First-principles data

We ran DFT (PBEsol) on the (111) facet of cuprite (Cu₂O) (film 9.8 angstroms in thickness) and found that its ionization energy is 4.86 eV. When it is measured, the ionisation energy is 5.54 eV (cuprite, simple cubic, (111) face, 300 K, photoemission with 6 eV laser light).